First-principles data

Formula & Space group & Case & Theory & Remark & Result & expt. \\
\hline
MgCdPbGeO$_6$ & R3, no. 146 & - & revPBE & - & calculated band-gap energy 0.70 eV & - \\
SrCu$_3$AuSb$_2$ & R3m, no. 160 & - & PBEsol & - & density of states N(E) averaged over approximately E$_F$ ± 0.2 eV 0.295 states/eV per atom & - \\
cubic CsO$_4$Cl & - & (001) in-plane biaxial strain of +2.4% & PBE & - & cell volume per atom 22.8 Å³/atom & unstrained CsO4Cl (F-43m): volume 21.01 Å³/atom (diffraction) \\
BiSbSTe$_2$ & R3m, no. 160 & (0001) in-plane biaxial strain of -1% & PET-MAD-S 1.6+D3(BJ) (machine-learned potential) & - & cell volume per atom 30.2 Å³/atom & - \\
marcasite-type RuSb$_2$ & - & - & PBE & - & cell volume per atom 21.9 Å³/atom & volume 21.05 Å³/atom (diffraction) \\
Ge7Si & P3m1 & +3% biaxial strain in the (0001) plane, other dimensions held & PET-MAD-S 1.6 (machine-learned potential) & - & lowest optical phonon frequency at Γ (imaginary shown as negative) 50.56 cm-1 & - \\
BaPd$_2$P$_2$ & P4/mmm, no. 123 & - & PW91 & - & density of states N(E) averaged over approximately E$_F$ ± 0.2 eV 0.326 states/eV per atom & - \\
WMoN$_2$ & R3, no. 146 & - & PBEsol & - & lowest optical phonon frequency at Γ (imaginary shown as negative) 129.3 cm-1 & - \\
Al$_8$P$_2$As$_3$Sb$_3$ & P3m1, no. 156 & uniaxial [0001] strain of +1.2% & HSE06@PBE & - & calculated band-gap energy 0.88 eV & - \\
GeSi$_3$O$_8$ & C2, no. 5 & uniaxial [010] strain of -0.5% & PBEsol & - & longest Ge–neighbour distance in the first coordination sphere 1.743 Å; strain averaged over the two transverse directions 0.006 % & - \\
Zn3Cu5O8 & P4mm & - & r2SCAN+rVV10 & doubtful: it includes the strain energy of another functional's geometry & formation energy per atom -0.81 eV/atom & - \\
LiCu2H6 & P321 & on the lattice of LiAg2H6 & PBEsol & - & density of states N(E) averaged over approximately E$_F$ ± 0.2 eV 0.120 states/eV per atom & - \\
rock-salt ZrC & Fm$\bar{3}$m, no. 225 & - & PBE & - & cell volume per atom 13.1 Å³/atom & volume 12.98 Å³/atom (298 K, diffraction) \\
CuTaS3 & Pnma & -1% biaxial strain in the (001) plane & PBEsol & - & longest Ta–neighbour distance in the first coordination sphere 2.745 Å; ε$_{zz}$ (z normal to the (001) plane) 0.857 % & - \\
GeSi$_2$N$_4$ & I$\bar{4}$2d, no. 122 & - & SevenNet-0 (machine-learned potential) & - & cell volume per atom 10.3 Å³/atom & - \\
MgZn$_3$O$_4$ & Pm, no. 6 & - & LAK & doubtful: it includes the strain energy of another functional's geometry & formation energy per atom -2.09 eV/atom & - \\
HfZrSnSiS$_8$ & Pmmm, no. 47 & - & PBEsol & - & formation energy per atom -0.87 eV/atom & - \\
Hg$_6$Sb$_3$As & R$\bar{3}$m, no. 166 & - & PBEsol & - & formation energy per atom 0.23 eV/atom & - \\
YSc$_3$InN$_5$ & Imm2, no. 44 & - & r²SCAN & - & hole effective mass (harmonic mean over directions) 0.458 m0 & - \\
Ga$_4$PAs$_3$ & P3m1, no. 156 & at p = 3 GPa & PBE & - & electron effective mass 0.09 m0 & GaP0.25As0.75 (alloy, F-43m): electron mass 0.15 m_e (5.7e+18 carriers per cm³, 300 K, n-type, reflectivity and Faraday rotation) \\
PbSi$_2$Ge$_3$ & Cm, no. 8 & - & PBEsol & - & ⟨d$_{NN}$⟩ (Pb site, 4-fold coordination) 2.656 Å & - \\
InGaS$_2$ & - & atomically thin sheet, +2% in-plane biaxial strain & r²SCAN & doubtful & EA 4.42 eV & - \\
half-Heusler LiInSn & F$\bar{4}$3m, no. 216 & - & PET-MAD-S 1.6 (machine-learned potential) & - & formation energy per atom -0.31 eV/atom & - \\
wurtzite ZnTe & P6$_3$mc, no. 186 & at p = 4 GPa & PBEsol & - & total (electronic + ionic) dielectric constant 10.3 & ZnTe (zincblende, F-43m) at ambient pressure: static permittivity 10.4 \\
Cd$_7$ZnSe$_8$ & P3m1, no. 156 & - & PBEsol & - & calculated smallest direct gap 0.531 eV & - \\
GaAlP2 & Pmc21 & -1.2% uniaxial strain along [001] & PBEsol & - & longest P–neighbour distance in the first coordination sphere 2.362 Å; strain averaged over the two transverse directions 0.240 % & - \\
Li5Cl4Br & Immm & at 2.5 GPa & PET-OMAD-S (machine-learned potential) & - & cell volume per atom 15.9 Å³/atom & - \\
Ta$_2$Nb$_3$CN$_4$ & I4/mmm, no. 139 & - & PBE & - & density of states N(E) averaged over approximately E$_F$ ± 0.2 eV 0.420 states/eV per atom & - \\
simple cubic As & - & - & PBE+rVV10L & - & cell volume per atom 20.1 Å³/atom & As (R-3m): volume 21.53 Å³/atom (diffraction) \\
In$_4$SbP$_3$ & P$\bar{4}$3m, no. 215 & (001) in-plane biaxial strain of +2.4% & LAK & - & cell volume per atom 29.9 Å³/atom & - \\
CdTeMoO6 & - & sheet & HSE06@PBE & - & ionisation energy 8.65 eV & - \\
MnCoFe$_3$Ni$_3$ & P$\bar{4}$m2, no. 115 & - & SevenNet-l3i5 (machine-learned potential) & not the ground state & cell volume per atom 11.0 Å³/atom & - \\